Calculated properties

With optB88-vdW, we obtain for Cd2ZnCl6 in C2/m, No. 12 a mean atomic volume of 23.1 Å^3/atom. Measurements on ZrSiO4 (phase not stated) find an electronic permittivity of 3.8 (from refractive index squared). Measurements on ZrSiO4 (zircon) find a refractive index of 1.923 (at 589 nm, birefringent). Measurements on ZrSiO4 (zircon, I41/amd) find a size of the birefringence of 0.059 (at 589 nm). With PBEsol, we obtain for ZrSiO4 in F-43m, No. 216 an average high-frequency dielectric constant of 2.326, a static refractive index n(0) averaged over directions of 1.525 and a birefringence Δn (ne − no) of 0.000. With rigid-ion Morse (force field), we obtain for Ba3ZrTi2O9 in P4/mmm, No. 123 ([100]–[001] shear strain: +1.5%) an energy relative to the unstrained structure of 1.044 meV atom⁻¹ and a shear stress of 1.648 GPa. Calculations on Al4As3P in P-43m, No. 215 with PBE yield a volumetric mass density of 3.304 g/cm³, an average nearest-neighbor distance of 2.435 Å, a lattice constant a of 5.675 Å and an average nearest-neighbor distance at the 4-coordinate Al site of 2.458 Å. Experimentally, unstrained CdZnSe2 (alloy, F-43m) has a band gap of 2.1 eV (experimental value quoted from Adachi's 2009 compilation). Calculations on CdZnSe2 in R3m, No. 160 ((0001) plane strained biaxially by +4.5%, remaining dimensions unchanged) with HSE06@PBE yield a calculated minimum direct band gap of 1.349 eV. Calculations on Al4AsPSb2 in Pm, No. 6 with PBE yield a longitudinal sound speed in the polycrystalline material of 5.387 km s⁻¹, a transverse elastic wave velocity in the polycrystal of 3.088 km s⁻¹ and an elastic Debye temperature θD of 345.2 K. With PET-MAD-S 1.6 (machine-learned potential), we obtain for Rb3Ca2Cl7 in I4/mmm, No. 139 (-2% (110) biaxial strain) an energy relative to the unstrained structure of 3.150 meV atom⁻¹ and an average in-plane stress (σxx + σyy)/2 (tensile > 0) of -0.796 GPa. Calculations on ZrTi3O8 in P-4m2, No. 115 (uniaxial [001] strain of -1.5%) with PET-MAD-S 1.6 (machine-learned potential) yield an energy relative to the unstrained structure of 1.043 meV atom⁻¹ and a uniaxial stress (tension positive) of -1.876 GPa. Calculations on spinel MnCr2O4 with PBE yield a maximum local spin moment of 3.807 Bohr magnetons. In the lab, unstrained MnRh2Ge (L2_1 Heusler, Fm-3m) shows a saturation moment per atom of 1.16 μB. Calculations on MnRh2Ge in Fm-3m, No. 225 (lattice fixed to that of MnCo2Ge) with AM05 yield a magnetic moment of 1.10 μB/atom. Calculations on In2S2Te in I4/mmm with rSCAN yield a density of states within about 0.2 eV of the Fermi energy of 0.817 states/eV per atom. Experiment gives NaNO2 (Imm2) a = 3.665, b = 5.358, c = 5.67 Å (diffraction, on the paper's own axes). Experiment gives unstrained NaNO2 (Imm2) a density of 2.17 g/cm³. Calculations on NaNO2 in Imm2, No. 44 (uniaxial [010] strain of +2%) with PBE yield a lattice constant a of 3.610 Å, a b of 5.585 Å, a unit-cell parameter c of 5.591 Å, a volumetric mass density of 2.033 g/cm³, an average nearest-neighbor distance of 1.590 Å and a shortest bond length from N to its first coordination sphere of 1.274 Å. Calculations on YScAlN3 in Imm2, No. 44 with PW91 (remark: doubtful: it includes the strain energy of another functional's geometry) yield a ΔEf of -1.47 eV atom⁻¹. With PBEsol+D3(BJ), we obtain for In3AlN4 in Pm (+1.5% biaxial strain in the (001) plane) a hole eff. mass (directional harmonic avg.) of 0.189 m0. With HSE06, we obtain for YSc4InN6 in Cm, No. 8 (uniaxial [010] strain of -4.5%) a calculated band gap of 1.57 eV. Calculations on AgCu2Br3 in I-4m2, No. 119 with PBEsol yield a hole eff. mass (directional harmonic avg.) of 0.317 m0. Calculations on Y3Al2BN6 in P3m1 with PBE yield a volumetric mass density of 4.168 g/cm³, an average nearest-neighbor distance of 1.928 Å, a lattice constant a of 3.422 Å, a unit-cell parameter c of 16.32 Å and an average nearest-neighbor distance at the 4-coordinate Y site of 2.196 Å. Calculations on FeGa2Te4 in P-42m, No. 111 with PBE yield a lattice constant a of 5.975 Å, a unit-cell parameter c of 6.095 Å, a volumetric mass density of 5.386 g/cm³, an average nearest-neighbor distance of 2.623 Å, a shortest bond length from Te to its first coordination sphere of 2.598 Å and a first-shell Te bond distance (max.) of 2.685 Å. Calculations on Cd3Ga2Ge3C2 in P-6m2, No. 187 (at 3 gigapascals) with PBEsol yield a mean atomic volume of 18.0 Å^3/atom. With PBEsol, we obtain for Nb2Mo4Co7 in R3m a mean atomic volume of 12.6 Å^3/atom. Experiment gives unstrained EuTiO3 (perovskite, slightly tetragonal at low temperature, I4/mcm) a saturation moment per atom of 1.346 μB (powder, SQUID magnetometry). With PBEsol, we obtain for EuTiO3 in Pm-3m (+2.4% biaxial strain in the (110) plane, other dimensions held) a magnetic moment of 1.37 μB/atom. With r2SCAN, we obtain for KNaH4N2 in Pm (at 3 GPa) (remark: doubtful) a hole eff. mass (directional harmonic avg.) of 1.238 m0. Calculations on LiRuPb2 in Fm-3m, No. 225 with PBEsol+SOC yield a density of states within about 0.2 eV of the Fermi energy of 0.484 states/eV per atom and a Fermi-surface average of vF of 4.534 10⁵ m/s. With PBEsol, we obtain for Sn2GeSiO8 in P3, No. 143 a lattice constant a of 5.358 Å, a unit-cell parameter c of 9.575 Å, a volumetric mass density of 3.252 g/cm³ and an average nearest-neighbor distance of 1.723 Å. In the lab, SiSe2 (Ibam) shows a = 5.998, b = 9.669, c = 5.851 Å (diffraction, on the paper's own axes) and a density of 3.65 g/cm³. Calculations on SiSe2 in Ibam, No. 72 with PBE+D3(BJ) yield a lattice constant a of 5.856 Å, a b of 9.464 Å, a unit-cell parameter c of 5.838 Å, a volumetric mass density of 3.818 g/cm³, an average nearest-neighbor distance of 2.297 Å and a shortest interatomic distance involving Si of 2.297 Å. Experiment gives unstrained SiC (4H, P63mc) an electron mass of 0.36 m_e (300 K). With GLLB-SC, we obtain for 4H-SiC in P63mc, No. 186 (-0.8% (0001) biaxial strain) an average electron effective mass of 0.36 m0. Calculations on LaLuCO in R3m, No. 160 with SevenNet-0 (machine-learned potential) yield a frequency of the lowest Γ-point optical mode (negative values denote imaginary frequencies) of 77.14 cm^-1. As measured, unstrained MgTe (β, wurtzite, P63mc) has a band gap of 3.49 eV (direct). Calculations on wurtzite MgTe (-1.5% (10-10) biaxial strain) with GW (G₀W₀@PBEsol) yield a calculated minimum direct band gap of 3.496 eV. Calculations on NaLi2F3 in I4/mmm, No. 139 with PBEsol (remark: doubtful: it includes the strain energy of another functional's geometry) yield a ΔEf of -2.81 eV atom⁻¹. Calculations on Al4PSb3 in P-4m2, No. 115 ([001]–[110] shear strain: +4.5%) with PBEsol (remark: without LO-TO splitting) yield a maximum zone-center phonon frequency (no LO-TO splitting) of 377 cm^-1. With PBEsol, we obtain for Ni4GeSi3 in R3, No. 146 (-1.2% (0001) biaxial strain) a density of states within about 0.2 eV of the Fermi energy of 0.369 states/eV per atom. In the lab, LiF (Fm-3m) shows a band gap of 13.6 eV (direct, at zone centre). Calculations on LiF with PBE+D3 yield a calculated minimum direct band gap of 9.167 eV.